{"compound": "MoCr5", "space_group": "C2/m", "method": "DFT (PBEsol)", "volume per atom [Å3/atom]": 11.9}
{"compound": "SrCoO₆I", "space_group": "P312", "method": "LDA+U", "remark": "without LO-TO splitting", "highest-frequency Γ mode without LO–TO splitting [1/cm]": 710}
{"compound": "half-Heusler NbIrSn", "method": "r2SCAN meta-GGA", "lattice parameter a [angstrom]": 6.204, "crystallographic density D_x [g/cm³]": 11.23, "average distance from each atom to its closest neighbor [angstrom]": 2.687, "minimum first-shell coordination distance d_min of Nb [angstrom]": 2.687, "d_max from Nb to its first coordination shell [angstrom]": 2.687, "measured": "a = 6.178 Å"}
{"compound": "Sr₂ZrTiO₆", "space_group": "C2/m", "system": "+0.8% biaxial strain in the (001) plane", "method": "rMS-RPBEl", "volume per atom [Å3/atom]": 13.5}